{"formula": "GaInAsBi", "sg": "P3m1, no. 156", "case": "(11-20) biaxial strain, ε = +2%", "xc": "PET-OMat-S (machine-learned potential)", "strain-induced change in total energy [meV/atom]": 6.128, "mean in-plane stress (negative in compression) [GPa]": 1.525}
{"formula": "NbWSSe3", "sg": "P3m1", "case": "+3% biaxial strain in the (0001) plane", "xc": "DFT (LDA)", "theoretical bandgap [eV]": 0.00}
{"formula": "LiNbO3-type InFeO3", "xc": "DFT-HSE06", "remark": "not the ground state", "largest atomic spin magnetic moment [μ_B]": 4.237}
{"formula": "SiGe", "sg": "P63/mmc", "xc": "DFT-r2SCAN", "density of states N(E) averaged over approximately E_F ± 0.2 eV [states/eV per atom]": 0.337, "average electron speed at the Fermi level [10⁵ m/s]": 11.83, "energy per atom referenced to the P3m1 structure [meV/atom]": 447.9}
{"formula": "hexagonal lithium iodide", "case": "(0001) biaxial strain, ε = -0.75%", "xc": "PBE+D3", "orientationally averaged effective hole mass (harmonic average) [m_0]": 0.911}
{"formula": "InGaSeTe", "sg": "R3m, no. 160", "case": "+2.4% equibiaxial strain in (0001), other strain components zero", "xc": "PBE+D3(BJ)", "mean nearest-neighbor separation [Å]": 2.669, "shortest Ga–X distance (X in the first shell) [Å]": 2.637, "distance from gallium to the furthest atom in its first coordination sphere [Å]": 2.707}
{"formula": "ZrSn3S7Se", "case": "freestanding sheet", "xc": "AM05", "VBM depth below vacuum [eV]": 6.41}
{"formula": "ZnSiN2", "sg": "R-3m", "xc": "PET-OMAD-S+D3(BJ) (machine-learned potential)", "elastic stiffness c44 [GPa]": 50.29, "Poisson's ratio (Voigt–Reuss–Hill average)": 0.308, "longitudinal wave speed c_L in a polycrystal [km/s]": 8.339, "polycrystalline shear wave velocity [km/s]": 4.393, "Debye temperature Θ_D from the average sound velocity [K]": 721.2}
{"formula": "In2GaAl3N6", "sg": "Cm, no. 8", "xc": "DFT-PBE", "atomic volume [Å³ per atom]": 12.5}
{"formula": "PbCdTe2", "sg": "R3m", "xc": "GLLB-SC", "theoretical min. direct gap [eV]": 2.063}
{"formula": "HfPtS2Se2", "sg": "P-3m1", "xc": "rev-vdW-DF2", "formation energy [eV/atom]": -1.04}
{"formula": "LaLuSi2O7", "sg": "C2, no. 5", "case": "under +2.25% shear between [100] and [010]", "xc": "DFT-PBEsol", "remark": "doubtful", "orientationally averaged effective hole mass (harmonic average) [m_0]": 1.953}
{"formula": "hexagonal diamond Si", "sg": "P63/mmc", "experiment": "band gap 1.2 eV (4-layer polytype, optical transmission)", "xc": "GW (G₀W₀@PBE)", "theoretical bandgap [eV]": 0.97}
{"formula": "platinum diselenide", "case": "freestanding sheet, uniaxial strain ε_yy = +2%, y in-plane and ⊥ shortest lattice vector", "xc": "DFT (LDA)", "strain-induced change in total energy [meV/atom]": 3.253, "in-plane uniaxial stress (+ tensile, − compressive) [N/m]": 1.331}
{"formula": "BeLu2P2S", "sg": "P-6m2, no. 187", "xc": "DFT-PBE", "atomic volume [Å³ per atom]": 23.9}
{"formula": "Al3P2As", "sg": "P3m1, no. 156", "case": "under +2.25% shear between [1-100] and [11-20]", "xc": "DFT-PBEsol", "strain-induced change in total energy [meV/atom]": 1.606, "shearing stress [GPa]": 1.075}
{"formula": "TiTa2Nb3N6", "sg": "P3m1, no. 156", "case": "(0001) biaxial strain, ε = +1.6%", "xc": "rev-vdW-DF2", "density of states N(E) averaged over approximately E_F ± 0.4 eV [states/eV per atom]": 0.318}
{"formula": "double perovskite LiSr2ReO6", "sg": "Fm-3m, no. 225", "case": "+3% uniaxial deformation along [111]", "xc": "PBE0", "theoretical bandgap [eV]": 3.80}
{"formula": "cubic rubidium cadmium fluoride", "xc": "PET-MAD-S 1.6 (machine-learned potential)", "remark": "without LO-TO splitting", "maximum zone-center phonon frequency (no LO-TO splitting) [cm⁻¹]": 429}
{"formula": "Ca6ZnCoTi2O12", "sg": "R32, no. 155", "xc": "rigid-ion Morse (force field)", "remark": "without LO-TO splitting", "maximum zone-center phonon frequency (no LO-TO splitting) [cm⁻¹]": 801}
{"formula": "L11 NiCu", "sg": "R-3m, no. 166", "case": "-0.8% uniaxial deformation along [1-100]", "xc": "DFT (LDA)", "atomic volume [Å³ per atom]": 10.3}
{"formula": "BiSbS3", "sg": "C2, no. 5", "case": "(100) biaxial strain, ε = +1.2%", "xc": "DFT-PBE", "theoretical min. direct gap [eV]": 1.553}
{"formula": "hexagonal close-packed aluminum", "case": "(0001) biaxial strain, ε = -1.6%", "experiment": "unstrained Al (phase not stated): band gap 0 eV (a metal, no gap)", "xc": "DFT-PBE", "theoretical bandgap [eV]": 0.00}
{"formula": "10H-silicon carbide", "sg": "P3m1, no. 156", "case": "uniaxial ε_[1-100] = +2%, ε_⊥ = 0", "experiment": "unstrained SiC (2H, P63mc): band gap 3.3 eV (298 K, indirect, approximate)", "xc": "PBE0@PBE", "theoretical bandgap [eV]": 3.47}
{"formula": "MnFePtNi", "sg": "Pmmm, no. 47", "xc": "DFT-PBE", "atomic volume [Å³ per atom]": 13.1}
{"formula": "Cu2H2OS", "sg": "Pm, no. 6", "case": "(001) biaxial strain, ε = +1.6%", "xc": "MACE-MPA-0 (machine-learned potential)", "strain-induced change in total energy [meV/atom]": 0.952, "mean in-plane stress (negative in compression) [GPa]": 0.718}
{"formula": "tetragonal potassium bifluoride", "xc": "HSE06@PBE", "theoretical min. direct gap [eV]": 9.108}
{"formula": "BaCaHf2O6", "sg": "P4mm", "case": "P4mm order with 67% unlike pairs", "xc": "optB88-vdW", "remark": "doubtful: it includes the strain energy of another functional's geometry", "formation energy [eV/atom]": -3.67}
{"formula": "NiPt2", "sg": "Fm-3m", "xc": "PW91", "magnetic moment per atom [μB per atom]": 0.47}
{"formula": "ZrNbSi2", "sg": "Pmmm, no. 47", "xc": "DFT-PBE", "density of states N(E) averaged over approximately E_F ± 0.2 eV [states/eV per atom]": 0.579, "average electron speed at the Fermi level [10⁵ m/s]": 5.121}
{"formula": "Li8VO6", "sg": "R-3, no. 148", "case": "(0001) biaxial strain, ε = +0.75%", "xc": "DFT-PBEsol", "remark": "doubtful: the average over energy may be far from the value at the Fermi level itself, and can even change the other way", "density of states N(E) averaged over approximately E_F ± 0.4 eV [states/eV per atom]": 0.242}
{"formula": "In3GaTe2Se2", "sg": "P3m1, no. 156", "case": "(0001) biaxial strain, ε = -0.8%", "xc": "PBE+D3(BJ)", "strain-induced change in total energy [meV/atom]": 0.993, "mean in-plane stress (negative in compression) [GPa]": -0.597}